When LuV2O6 (P-1) is calculated with r2SCAN+U and HSE06, the electronic contribution to the dielectric constant is 4.87, the ionic dielectric constant ε_ion is 12.6, the real part of the refractive index is 2.21, the refractive index anisotropy (Δn) is 0.217, the reflectance in the transparent region below the gap is 0.142 and the electronic polarizability is 14.1 Å³ per formula unit.
When InSb(P2O7)2 (Pna21) is calculated with DFT-r2SCAN, the electronic contribution to the dielectric constant is 2.75, the ionic dielectric constant ε_ion is 3.49, the real part of the refractive index is 1.66, the refractive index anisotropy (Δn) is 0.008, the reflectance in the transparent region below the gap is 0.061 and the electronic polarizability is 22.6 Å³ per formula unit.
We ran DFT-HSE06 on Zn(HSeO3)2·2H2O (P21/c) and found that its electronic contribution to the dielectric constant is 2.83, its real part of the refractive index is 1.68, its refractive index anisotropy (Δn) is 0.095, its reflectance in the transparent region below the gap is 0.065 and its electronic polarizability is 15.6 Å³ per formula unit.
When DyBi2O4Cl (P4/mmm) is calculated with DFT-r2SCAN, the electronic contribution to the dielectric constant is 5.09, the ionic dielectric constant ε_ion is 19.1, the real part of the refractive index is 2.26, the refractive index anisotropy (Δn) is 0.146, the reflectance in the transparent region below the gap is 0.149 and the electronic polarizability is 18.4 Å³ per formula unit.
We ran DFT-HSE06 on 4H-PbI2 (P63mc) and found that its electronic contribution to the dielectric constant is 5.48, its real part of the refractive index is 2.34, its refractive index anisotropy (Δn) is 0.301, its reflectance in the transparent region below the gap is 0.161 and its electronic polarizability is 18.2 Å³ per formula unit. When PbI2 (P-3m1) is measured, the electronic permittivity is 7.2 (single crystal, in the basal plane, 300 K, spectroscopic ellipsometry) and the refractive index is 2.7.
When Ba2TmRuO6 (Fm-3m) is calculated with r2SCAN and HSE06, the electronic contribution to the dielectric constant is 5.03, the ionic dielectric constant ε_ion is 19.2, the real part of the refractive index is 2.24, the refractive index anisotropy (Δn) is 0.000, the reflectance in the transparent region below the gap is 0.147 and the electronic polarizability is 19.5 Å³ per formula unit.
We ran r2SCAN and r2SCAN+rVV10 on Sr12Bi4PN3 (Im-3m) (remark: has imaginary modes) and found that its electronic contribution to the dielectric constant is 9.89, its ionic dielectric constant ε_ion is 27.3, its real part of the refractive index is 3.14, its refractive index anisotropy (Δn) is 0.000, its reflectance in the transparent region below the gap is 0.268 and its electronic polarizability is 108 Å³ per formula unit.
We ran r2SCAN and r2SCAN+rVV10 on Ba3AsN (C2/m) (remark: has imaginary modes) and found that its electronic contribution to the dielectric constant is 8.78, its ionic dielectric constant ε_ion is 29.6, its real part of the refractive index is 2.96, its refractive index anisotropy (Δn) is 0.296, its reflectance in the transparent region below the gap is 0.245 and its electronic polarizability is 26.0 Å³ per formula unit.
We ran r2SCAN+U and HSE06 on BaY2CoO5 (Pnma) (remark: has imaginary modes) and found that its electronic contribution to the dielectric constant is 4.19, its real part of the refractive index is 2.05, its refractive index anisotropy (Δn) is 0.032, its reflectance in the transparent region below the gap is 0.118, its electronic polarizability is 15.3 Å³ per formula unit and its maximum polar LO phonon wavenumber is 606 1/cm.
When Zr2Pt2GaSb (I-42d) is calculated with DFT-r2SCAN, the electronic contribution to the dielectric constant is 16.1, the ionic dielectric constant ε_ion is 4.10, the real part of the refractive index is 4.01, the refractive index anisotropy (Δn) is 0.006, the reflectance in the transparent region below the gap is 0.361 and the electronic polarizability is 24.8 Å³ per formula unit.
We ran DFT-HSE06 on Na2BSO4F3 (P-1) and found that its electronic contribution to the dielectric constant is 2.02, its real part of the refractive index is 1.42, its refractive index anisotropy (Δn) is 0.016, its reflectance in the transparent region below the gap is 0.030 and its electronic polarizability is 7.86 Å³ per formula unit.
When RbCu3S2 (C2/m) is calculated with DFT-HSE06, the electronic contribution to the dielectric constant is 5.91, the real part of the refractive index is 2.43, the refractive index anisotropy (Δn) is 0.363, the reflectance in the transparent region below the gap is 0.174 and the electronic polarizability is 16.5 Å³ per formula unit.
We ran DFT-HSE06 on Ni2MnSnO6 (R3) and found that its electronic contribution to the dielectric constant is 5.66, its real part of the refractive index is 2.38, its refractive index anisotropy (Δn) is 0.017, its reflectance in the transparent region below the gap is 0.167 and its electronic polarizability is 14.8 Å³ per formula unit.
When Cs2Pt3USe6 (Fmmm) is calculated with r2SCAN+rVV10 and PBEsol+U, the electronic contribution to the dielectric constant is 7.61, the ionic dielectric constant ε_ion is 5.44, the real part of the refractive index is 2.76, the refractive index anisotropy (Δn) is 0.721, the reflectance in the transparent region below the gap is 0.219 and the electronic polarizability is 56.6 Å³ per formula unit.
We ran r2SCAN and r2SCAN+rVV10 on indium monotelluride (InTe) (P-6m2) and found that its electronic contribution to the dielectric constant is 8.55, its ionic dielectric constant ε_ion is 2.17, its real part of the refractive index is 2.92, its refractive index anisotropy (Δn) is 0.110, its reflectance in the transparent region below the gap is 0.240 and its electronic polarizability is 12.2 Å³ per formula unit.
When CuAlP2S6 (R3) is calculated with DFT-HSE06, the electronic contribution to the dielectric constant is 5.79, the real part of the refractive index is 2.41, the refractive index anisotropy (Δn) is 0.544, the reflectance in the transparent region below the gap is 0.170 and the electronic polarizability is 29.0 Å³ per formula unit.
When orthorhombic bismuth(III) selenide is calculated with r2SCAN and r2SCAN+rVV10, the electronic contribution to the dielectric constant is 15.1, the ionic dielectric constant ε_ion is 52.2, the real part of the refractive index is 3.89, the refractive index anisotropy (Δn) is 0.754, the reflectance in the transparent region below the gap is 0.349 and the electronic polarizability is 28.0 Å³ per formula unit. As measured, Bi2Se3 (R-3m) has an electronic permittivity of 25.6 (in the basal plane, infrared reflectivity).
When BaLaAuS3 (Cmcm) is calculated with r2SCAN and r2SCAN+rVV10, the electronic contribution to the dielectric constant is 6.39, the ionic dielectric constant ε_ion is 12.3, the real part of the refractive index is 2.53, the refractive index anisotropy (Δn) is 0.197, the reflectance in the transparent region below the gap is 0.188 and the electronic polarizability is 23.5 Å³ per formula unit.
We ran r2SCAN and r2SCAN+rVV10 on YAgBi2S5 (Cmc21) and found that its electronic contribution to the dielectric constant is 8.65, its ionic dielectric constant ε_ion is 25.6, its real part of the refractive index is 2.94, its refractive index anisotropy (Δn) is 0.277, its reflectance in the transparent region below the gap is 0.243 and its electronic polarizability is 37.7 Å³ per formula unit.
When CdSeO4 (Pmn21) is calculated with DFT-r2SCAN, the electronic contribution to the dielectric constant is 3.30, the ionic dielectric constant ε_ion is 4.78, the real part of the refractive index is 1.82, the refractive index anisotropy (Δn) is 0.010, the reflectance in the transparent region below the gap is 0.084 and the electronic polarizability is 8.40 Å³ per formula unit.
We ran DFT-r2SCAN on Sr6HfO8 (Fm-3m) and found that its electronic contribution to the dielectric constant is 3.36, its ionic dielectric constant ε_ion is 9.99, its real part of the refractive index is 1.83, its refractive index anisotropy (Δn) is 0.000, its reflectance in the transparent region below the gap is 0.087 and its electronic polarizability is 27.4 Å³ per formula unit.
When Ag2Zn2TeO6 (C2/m) is calculated with DFT-r2SCAN, the electronic contribution to the dielectric constant is 4.06, the ionic dielectric constant ε_ion is 4.41, the real part of the refractive index is 2.02, the refractive index anisotropy (Δn) is 0.044, the reflectance in the transparent region below the gap is 0.114 and the electronic polarizability is 18.5 Å³ per formula unit.
When TiFeIrAl (F-43m) is calculated with DFT-r2SCAN, the electronic contribution to the dielectric constant is 28.5, the ionic dielectric constant ε_ion is 16.2, the real part of the refractive index is 5.34, the refractive index anisotropy (Δn) is 0.000, the reflectance in the transparent region below the gap is 0.468 and the electronic polarizability is 11.3 Å³ per formula unit.
When K2TiSi3O9 (R3) is calculated with DFT-HSE06, the electronic contribution to the dielectric constant is 2.68, the real part of the refractive index is 1.64, the refractive index anisotropy (Δn) is 0.045, the reflectance in the transparent region below the gap is 0.059 and the electronic polarizability is 18.5 Å³ per formula unit.